Computed values

* orthorhombic ordered Mg0.5Zn0.5O in Ima2, no. 46: revPBE+D3(BJ) theoretical smallest direct gap 2.043 eV [observed: Mg0.5Zn0.5O (alloy, P63mc): band gap 4.5 eV (film)]
* SnGeO4 in Imm2: DFT-r2SCAN volume 11 Å³ per atom
* trigonal gallium aluminum arsenide Ga2AlAs3 in P3m1, no. 156: DFT-r2SCAN transverse speed of sound in a polycrystal 3.165 km/s, elastic Debye temperature 368.3 K
* monoclinic Mg2Cd2SeTe3 in Cm, no. 8, -1.6% uniaxial strain along [001]: DFT-r2SCAN lattice constant a 16.68 Å, lattice constant b 4.555 Å, lattice constant c 7.689 Å, density 4.702 g/cm³, mean distance to the nearest neighbour 2.711 Å, shortest distance from Se to its first shell of neighbours 2.635 Å
* Y2ScInN4 in I4/mmm: DFT-PBEsol theoretical band gap 0.5 eV
* rhombohedral silver aluminum oxide AgAlO2 in R3m, no. 160, at 4.5 GPa: DFT (LDA) volume 10 Å³ per atom [observed: AgAlO2 (P63/mmc) at ambient pressure: volume 11.09 Å³/atom (diffraction)]
* SrZr3O6 in P4/mmm: DFT-HSE06 theoretical band gap 0.0 eV
* rock-salt CaS in Fm-3m: GW (G0W0 from PBE) theoretical smallest direct gap 5.167 eV [observed: smallest direct gap 5.34 eV]
* tetragonal ordered Sr0.5Ba0.5F2 in P4/mmm, no. 123: DFT-PBE volume 19 Å³ per atom
* rhombohedral Ni3Au intermetallic in R-3m, no. 166, +2.25% shear strain between [1-100] and [11-20]: DFT-r2SCAN density of states within about 0.2 eV of the Fermi level 0.939 states/eV per atom, mean Fermi velocity 3.455 10⁵ m/s, spin polarisation near the Fermi level -69.72 %, largest spin moment on one atom 0.838 μB
* orthorhombic lanthanum niobium oxide La3NbO7 in Cmcm, no. 63, -2.4% biaxial strain in the (001) plane: DFT-PBEsol theoretical band gap 2.7 eV [observed: unstrained La3NbO7 (phase not stated): band gap 3.9 eV (powder)]
* ZrTa4W3C8 in R3m: PET-MAD-S 1.6 (machine-learned potential) energy of formation -0.4 eV per atom
* trigonal Sn3SiGe5C9 in P31m, no. 157: GLLB-SC mean electron mass 0.34 electron masses
* tetragonal yttrium magnesium tin oxide Y2MgSnO6 in P4/mmm, no. 123: MACE-MPA-0 (machine-learned potential) (remark: without LO-TO splitting) top optical phonon 862 cm⁻¹
* monoclinic AlB5P6 in Cm, no. 8: GFN1-xTB (tight binding) volume 13 Å³ per atom
* simple cubic Sn: PET-OMat-S (machine-learned potential) highest zone-centre vibration of the computed cell 110.3 cm⁻¹
* rhombohedral strontium nitride Sr2N in R-3m, no. 166, on the lattice of Ca2N: optB88-vdW theoretical band gap 0.0 eV
* hexagonal zinc tin nitride ZnSnN2 in P-6m2, no. 187: vdW-DF energy of formation 0.6 eV per atom
* orthorhombic yttrium scandium aluminum nitride YScAlN3 in Imm2, no. 44, +3.6% biaxial strain in the (001) plane: PET-MAD-S 1.6 (machine-learned potential) energy relative to the unstrained cell 37.87 meV/atom, mean in-plane stress, positive in tension 13.84 GPa
* orthorhombic cadmium mercury zinc telluride CdHg2Zn2Te5 in Imm2, no. 44, +0.75% uniaxial strain along [100]: r2SCANh theoretical band gap 1.1 eV
* orthorhombic niobium tungsten molybdenum selenide NbW2MoSe8 in Pmm2, no. 25: r2SCAN+D3(BJ) longest distance from W to its first shell of neighbours 2.544 Å
* rhombohedral copper scandium chromium selenide CuScCr2Se6 in R3, no. 146: DFT-PBEsol volume 19 Å³ per atom
* HfSi4C5 in P3m1: DFT-PBEsol mean electron mass 1.02 electron masses
* 1:2 ordered perovskite Ba3CaTa2O9: DFT (LDA) volume 14 Å³ per atom